DFT results

DFT-PBE gives Tb2PtGe2 (C2/m) (remark: 4f moments left out) a magnetic moment per atom of 0.00 μB per atom. r2SCANh gives BeTiN2 (C2/m) a calculated energy gap of 1.45 eV. DFT-HSE06 predicts that LuY2O4I (Cmcm) has an average volume per atom of 17.4 Å^3/atom. DFT-r2SCAN predicts that TlCr2V3S8 (Cm) has an average volume per atom of 18.5 Å^3/atom. r2SCAN+U gives CaFeO2 (I41/amd) a theoretical density of 4.42 g cm⁻³ and a signed distance to the hull of all other phases (positive above) of 25 meV atom⁻¹. DFT-r2SCAN predicts that EuPt2Al2 (Fmmm) has a magnetic moment per atom of 1.42 μB per atom. DFT-r2SCAN predicts that Na2Tl4(CO3)3 (Cm) has a calculated minimum vertical gap between the valence and conduction bands of 3.67 eV. DFT-r2SCAN gives RbAuTe2 (P4/mbm) a formation enthalpy of -0.63 eV atom⁻¹. DFT-r2SCAN gives PrMg5Pt3 (Amm2) a theoretical density of 7.87 g cm⁻³, a signed distance to the hull of all other phases (positive above) of 33 meV atom⁻¹ and a DOS at the Fermi level of 0.44 per eV per atom. DFT-r2SCAN gives Co4NiPt (Amm2) a magnetic moment per atom of 1.41 μB per atom. When PtGeSe (Pca21) is measured, the density is 10.57 g/cm³ (X-ray density). DFT-r2SCAN gives PtGeSe (Pca21) a theoretical density of 10.33 g cm⁻³, a signed distance to the hull of all other phases (positive above) of -187 meV atom⁻¹ and a cohesive energy Ec of 4.65 eV atom⁻¹. When CuInS2 (I-42d) is measured, the band gap is 1.55 eV (chalcopyrite, single crystal, 4.2 K, photoluminescence). DFT-HSE06 predicts that chalcopyrite CuInS2 (I-42d) has a calculated minimum vertical gap between the valence and conduction bands of 1.20 eV. r2SCAN+U+rVV10 gives MnV3(OH)12 (P1) a theoretical density of 3.23 g cm⁻³ and a signed distance to the hull of all other phases (positive above) of 22 meV atom⁻¹. DFT-r2SCAN gives NaTlTc2O8 (I-4) a formation enthalpy of -1.60 eV atom⁻¹. DFT-r2SCAN gives MnFe2N3 (I-4m2) a maximum local moment m_max of 3.17 μB, a magnetization of 0.00 T, a Fermi-level spin polarization magnitude of 0.0 % and a FM stabilisation energy against the most favourable competing order of -239 meV per magnetic atom. In the lab, Ni2MnGa (Fm-3m) shows a formation enthalpy of -119 kJ/mol (give or take 0.04, by high-temperature direct reaction calorimetry). DFT-PBE predicts that Ni2MnGa (I4/mmm) has a formation enthalpy of -0.28 eV atom⁻¹. r2SCAN+D4 gives H2S3Cl3F3 (P1) (without spin polarization) a theoretical density of 2.11 g cm⁻³. Experiment gives ReO2 (Pbcn) a density of 11.4 g/cm³ (orthorhombic, 298 K). DFT-r2SCAN gives β-ReO2 a theoretical density of 11.61 g cm⁻³, a signed distance to the hull of all other phases (positive above) of -75 meV atom⁻¹ and a cohesive energy Ec of 6.05 eV atom⁻¹. DFT-r2SCAN gives Ba3Ir2O9 (R-3m) a magnetic moment per atom of 0.00 μB per atom. Experimentally, Na3SbS4 (P-421c) has a volume of 23.39 Å³/atom (diffraction). DFT-r2SCAN predicts that Na3SbS4 (I-42m) has an average volume per atom of 28.8 Å^3/atom. DFT-r2SCAN gives FeSeS (P21/c) (without spin polarization) a theoretical density of 6.31 g cm⁻³ and a cohesive energy Ec of 3.71 eV atom⁻¹. DFT-r2SCAN predicts that Li3Sc3Pt2Sn3 (Imm2) has a magnetic moment per atom of 0.00 μB per atom. HSE06+D3 predicts that B3SeS4 (Pm) has a calculated energy gap of 2.18 eV. DFT-r2SCAN gives Sr2CrSbO6 (R-3) a formation enthalpy of -2.56 eV atom⁻¹. Experimentally, Pt2Al3 (phase not stated) has a density of 9.862 g/cm³ (phase stable below 1794 K, X-ray). DFT-r2SCAN predicts that Pt2Al3 (P-3m1) has a theoretical density of 9.82 g cm⁻³, a cohesive energy Ec of 5.51 eV atom⁻¹ and a DOS at the Fermi level of 0.17 per eV per atom. DFT-r2SCAN gives Li2AgCuF6 (R-3) a magnetic moment per atom of 0.00 μB per atom. DFT-r2SCAN gives SrMgMn2Ge2 (P4/nmm) a maximum local moment m_max of 3.81 μB, a magnetization of 0.00 T, a Fermi-level spin polarization magnitude of 0.0 % and a FM stabilisation energy against the most favourable competing order of -215 meV per magnetic atom. Measurements on Lu2O3 (Ia-3) find a Young's modulus of 178 GPa (ceramic). Measurements on Lu2O3 (Mn2O3 type, Ia-3) find a shear modulus of 69.31 GPa (polycrystal, 293 K, 96% dense, resonance). DFT-PBE predicts that monoclinic Lu2O3 (C2/m) has a shear modulus of 68 GPa and an elastic modulus (E) of 178 GPa. r2SCAN linear response predicts that MnCuAs (Pnma) has a magnon bandwidth from linear-response theory of 90 meV, a Curie-Weiss temperature from linear response of -1252 K and a spin-wave velocity (linear response) of 39.3 km/s. DFT-r2SCAN gives Li2HgCr2O8 (C2/m) a theoretical density of 4.64 g cm⁻³, a signed distance to the hull of all other phases (positive above) of 39 meV atom⁻¹ and a cohesive energy Ec of 4.29 eV atom⁻¹. r2SCAN, quasi-harmonic to first order gives AlRuReO6 (P42nm) a r2SCAN-calculated average linear thermal expansivity at T = 300 K of 4.1 ppm/K, a mean αL (r²SCAN, 300–1000 K) of 5.6 ppm/K and a Grüneisen γ (300 K, r²SCAN) of 1.10. DFT-r2SCAN gives KIr4ZnGaP2 (P4/mmm) (without spin polarization) an average volume per atom of 17.4 Å^3/atom.